SbBO3 (I41) was studied in PBE, where its V/N equals 39.9 Å³ per atom. Within PBE, MgIn2S4 (#227) is found to have a V/N of 23.1 Å³ per atom. Experiment gives MgIn2S4 (Fd-3m) a volume of 21.80 Å³/atom (diffraction).